Simulation summary

We ran r2SCAN on Al₈Fe₅ (#166) and found that its bulk modulus is 130 GPa.
We ran r2SCAN+rVV10 on Cd₃SSe₂ (#9) and found that its magnetic moment is 0.00 μB/atom.
We ran PBEsol on the (21-30) surface of NiAs-type PtSn (P63/mmc) and found that its surface energy is 1.19 J/m2.
We ran r2SCAN on Ni₂O₅Zn(201̄) (#12) and found that its work function is 5.87 eV.
When Ir4GaB3 (Pmmm) is calculated with r2SCAN, the magnetic moment is 0.00 μB/atom.
When lanthanum chromite (#62) is calculated with r2SCAN, the volume is 11.7 Å³/atom. Measurements on LaCrO3 (Pnma) find a volume of 11.68 Å³/atom (11 K, diffraction).
When InLi₃O₃ (#1) is calculated with r2SCAN+rVV10, the bulk modulus is 110 GPa.
When Ga₂Ge₆Sc₃TeZr₆ (#115) is calculated with r2SCAN+rVV10, the magnetic moment is 0.00 μB/atom.
We ran r2SCAN+rVV10 on NaSbSiTi (#129) and found that its formation energy is -0.43 eV/atom.
We ran HSE06 on CuO₆ScSi₂ (#15) and found that its computed least direct gap is 3.72 eV, its density is 3.81 g/cm³ and its energy above competing phases is 67 meV/atom.
We ran r2SCAN on Fe₂GeMn (#11) and found that its volume is 12.8 Å³/atom.
We ran HSE06 on ordered Sn₀.₅Si₀.₅O₂ (#141) and found that its computed band gap is 4.24 eV.